We ran r2SCAN on CoB (Pnma) (-0.75% (100) biaxial strain) and found that its average volume per atom is 7.5 A^3/atom. When unstrained CoB (Pnma) is measured, the volume is 7.86 Å³/atom (diffraction).